DFT results

Hf3TiSe8 [P-4m2] was studied in MACE-MPA-0+D3(BJ) (machine-learned potential), where its lowest Γ-point phonon frequency excluding acoustic modes (imaginary reported as negative) equals -39.44 1/cm.
Within PBEsol, TiMoRu2Si2 [Pmc21] is found to have a formation energy from the elements of -0.6 eV/atom.
orthorhombic ReCoP [Pnma, No. 62] ([010], [100] shear strain component = +2.25%) was studied in CHGNet 0.3.0 (machine-learned potential) (remark: doubtful: it relaxed to a cell whose proportions differ from the given one's by over 8%), where its strain-induced change in total energy equals -0.019 meV per atom and its τ equals 0.082 GPa.
α-MnSO₄ was studied in PBE, where its V/N equals 13 Å³/atom. When it is measured, the volume is 12.09 Å³/atom (diffraction).
rhombohedral Ru₂N [R-3m, No. 166] ([0001], [1-100] shear strain component = +3.6%) was studied in rSCAN, where its density of states within about 0.2 eV of the Fermi energy equals 1.042 states/eV per atom, its average vF equals 4.346 10⁵ m/s, its strain-induced change in total energy equals 2.141 meV per atom and its τ equals 1.615 GPa.
monoclinic Li₂GeS₃ [Cc, No. 9] was studied in LDA, where its calculated energy gap equals 2.5 eV.
rhombohedral ordered CsCdI₁.₅Br₁.₅ [R-3m, No. 166] was studied in PBEsol (remark: without LO-TO splitting), where its highest optical phonon frequency at Γ equals 155 1/cm.
Within PBE+U, orthorhombic RbK₂Co₂O₄ [F222, No. 22] is found to have a formation energy from the elements of -1.4 eV/atom.
Within LDA, cubic LiSrZrNbO₆ [F-43m, No. 216] (remark: doubtful) is found to have a hole eff. mass (directional harmonic avg.) of 1.472 mₑ.
Within PET-MAD-S 1.6 (machine-learned potential), InGaPAs [P-4m2] (+1.5% biaxial strain in the (001) plane, other dimensions held) is found to have a lowest Γ-point phonon frequency excluding acoustic modes (imaginary reported as negative) of 54.44 1/cm.
rhombohedral Mg₅Zn₂O₇ [R-3m, No. 166] (uniaxial [11-20] strain of +1.5%) was studied in PBEsol, where its calculated energy gap equals 2.9 eV.
Within PBEsol, trigonal Ta₂NbMoCo₈ [P3m1, No. 156] (uniaxial [0001] strain of +1.6%) is found to have a total magnetic moment per atom of 0.4 Bohr magnetons per atom.
orthorhombic CaCdCr₄O₈ [Pmmn, No. 59] was studied in r²SCAN, where its maximum site-projected spin moment equals 2.850 μ_B.
Within PBE, rutile ZnF₂ [P4₂/mnm, No. 136] ([001], [100] shear strain component = +2.25%) (remark: without LO-TO splitting) is found to have a highest optical phonon frequency at Γ of 480 1/cm. In experiments on unstrained ZnF2 (rutile, P42/mnm), the highest zone-centre phonon is 522 cm⁻¹ (single crystal, B2g mode).
orthorhombic TaNb₂N₃ [Pmn2₁, No. 31] (-1.6% isotropic strain within the (001) plane) was studied in r²SCAN, where its density of states within about 0.4 eV of the Fermi energy equals 0.084 states/eV per atom and its average in-plane stress (σxx + σyy)/2 (tensile > 0) equals -13.05 GPa.
Within SevenNet-0 (machine-learned potential), monoclinic LaTaFe₄Si₄ [C2/m, No. 12] is found to have a V/N of 14 Å³/atom.
Al4PAs2Sb [R3m] (+1% uniaxial strain along [0001], other dimensions held) was studied in r²SCAN, where its lowest Γ-point phonon frequency excluding acoustic modes (imaginary reported as negative) equals 54.43 1/cm.
Within PBE, trigonal Ca₂NF [P-3m1, No. 164] is found to have a V/N of 16 Å³/atom.
Within PET-OMat-S (machine-learned potential), D023 HfAl₃ [I4/mmm, No. 139] is found to have a formation energy from the elements of -0.4 eV/atom. Experimentally, it has a formation enthalpy of -148 kJ/mol (give or take 0.021, at 300 K, by direct drop calorimetry).
Within r²SCAN, Hf2TiC3 [I4/mmm] (remark: doubtful: it includes the strain energy of another functional's geometry) is found to have a formation energy from the elements of -1.1 eV/atom.
Within MACE-MPA-0 (machine-learned potential), tetragonal ordered YSc₀.₅In₀.₅N₂ [I-4m2, No. 119] (+3% isotropic strain within the (001) plane) is found to have a V/N of 14 Å³/atom.
orthorhombic PbGePBr [Pmn2₁, No. 31] (+2% (010) biaxial strain, out-of-plane dimension fixed) was studied in r2SCAN+rVV10, where its calculated direct band gap equals 1.254 eV.
Within rigid-ion Morse (force field), cubic BaTiO₃ [Pm-3m, No. 221] is found to have a G_Hill of 87.75 GPa, an isotropic Young's modulus in the Voigt–Reuss–Hill (VRH) scheme of 223.2 GPa, an elastic constant C11 of 227.5 GPa, an elastic constant C12 of 130.5 GPa, an elastic constant C44 of 130.5 GPa and a Poisson's ratio (Voigt–Reuss–Hill average) of 0.272. In experiments on it, the Young's modulus is 120 GPa (cubic, ceramic, above Tc), the C11 is 214 GPa (cubic), the C12 is 140 GPa (cubic) and the C44 is 119 GPa (cubic). In experiments on BaTiO3 (P4mm), the shear modulus is 38 GPa (ceramic, 298 K, about 99% dense, ultrasonic) and the Poisson's ratio is 0.31 (ceramic, density 5.5 g/cm3).
orthorhombic ordered Ge₀.₅Si₀.₅O₂ [Cmmm, No. 65] was studied in rigid-ion Morse (force field) (remark: without LO-TO splitting), where its highest optical phonon frequency at Γ equals 1003 1/cm.
Within PBE+U, rhombohedral La₄Mn₃O₁₂ [R-3, No. 148] is found to have a V/N of 12 Å³/atom.
rhombohedral K₄AlTaCl₁₂ [R-3m, No. 166] was studied in PBEsol (remark: doubtful), where its electron effective mass equals 1.58 mₑ.
Within PBEsol, tetragonal NbP₂ [I4/mmm, No. 139] (same cell size and shape as NbAs₂) is found to have a bulk modulus K of 65 GPa.
tetragonal ScZnTlC₂ [P-4m2, No. 115] (at 5 GPa) was studied in PBE, where its lattice parameter a equals 3.841 Å, its cell length c equals 5.439 Å, its density equals 7.010 g/cm^3, its mean NN distance equals 2.265 Å, its minimum first-shell distance around Sc equals 2.198 Å and its distance from scandium to the furthest atom in its first coordination sphere equals 2.198 Å.
Within rigid-ion Morse (force field), layered perovskite Sr₂TiO₄ (-2% isotropic strain within the (110) plane) is found to have a V/N of 13 Å³/atom. In experiments on unstrained Sr2TiO4 (I4/mmm), the volume is 13.58 Å³/atom (diffraction).
Within LDA, vacancy-ordered double perovskite Rb₂TeCl₆ (-2.4% isotropic strain within the (001) plane) is found to have a V/N of 26 Å³/atom. In the lab, unstrained Rb2TeCl6 (Fm-3m) shows a volume of 29.77 Å³/atom (diffraction).
trigonal HfMoCN [P3m1, No. 156] was studied in PBE, where its density of states within about 0.2 eV of the Fermi energy equals 0.369 states/eV per atom and its average vF equals 3.500 10⁵ m/s.
rhombohedral Ta₄WC₅ [R-3m, No. 166] (+0.75% isotropic strain within the (0001) plane) was studied in PBE, where its V/N equals 11 Å³/atom.